DFT results

Crystal, Symmetry, System, experiment, Functional, V/N [Å^3/atom]
Y3AlSb4, Pmn21, -, -, r²SCAN+rVV10, 30
IrSbTe, Pmn21, no spin, -, r²SCAN+rVV10, 23
CaIn4S5, "Imm2, no. 44", -, -, r²SCAN+rVV10, 23
IrWSe5, "P1, no. 1", -, -, r²SCAN+rVV10, 22
LaMnN2, "C2, no. 5", -, -, DFT (r2SCAN), 15
Zr2Ti6CrMn6Fe9, R-3m, -, -, DFT (r2SCAN), 14
Ag2MoS4, I-42m, -, -, DFT (r2SCAN), 25
TiW2O7, "Pbam, no. 55", -, -, r²SCAN+U+rVV10, 12
KNiMoO4F, "C2/c, no. 15", -, -, DFT (r2SCAN), 14
LaVF7, "P21/c, no. 14", -, -, r²SCAN+U+rVV10, 13
YTi3N5, Pbam, -, -, DFT (r2SCAN), 11
Fe2CrVO6, R3, -, -, r²SCAN+U, 10
Fe3TcO6, "R32, no. 155", -, -, r²SCAN+U, 11
CdAl2GeAs4, "I-42m, no. 121", -, -, r²SCAN+rVV10, 24
NiPd2Cu2Au, P4/mmm, -, -, DFT (r2SCAN), 14
Th3Mo2Os5, P4/mmm, -, -, DFT (r2SCAN), 19
Pt16Si15As, "Pm, no. 6", -, -, DFT (r2SCAN), 15
Cr2SiOSe4, P3m1, -, -, r²SCAN+rVV10, 21
Be3Sb2P4, "C2/m, no. 12", -, -, r²SCAN+rVV10, 19
TiMoPt2, Pmmn, -, -, DFT (r2SCAN), 15
Hf3Mn4Ni9, "P-3m1, no. 164", -, -, DFT (r2SCAN), 13
Ca2SnS4, I-4, -, -, r²SCAN+rVV10, 30
Zr3O, "P6222, no. 180", -, Zr3O (R-3c): volume = 17.83 Å³/atom (diffraction), DFT (r2SCAN), 18
CoSnO3, R3c, -, -, DFT (r2SCAN), 11
MoCo3Ni3, Pmmn, -, -, DFT (r2SCAN), 12
Co2RhSb3, "P-6m2, no. 187", -, -, r²SCAN+rVV10, 17
YRhGaSb3, "Cmcm, no. 63", -, -, r²SCAN+rVV10, 22
Fe7CuAl14, P4/mmm, -, -, DFT (r2SCAN), 13
CoPd5Si2, "Pmn21, no. 31", -, -, DFT (r2SCAN), 14
Hf2Mo2N, "P4/nmm, no. 129", -, -, DFT (r2SCAN), 15
Ti2O3(NO3)2, C2/m, -, -, r²SCAN+U+rVV10, 14
ZrNb3Mn8, "P3m1, no. 156", without spin polarization, -, DFT (r2SCAN), 13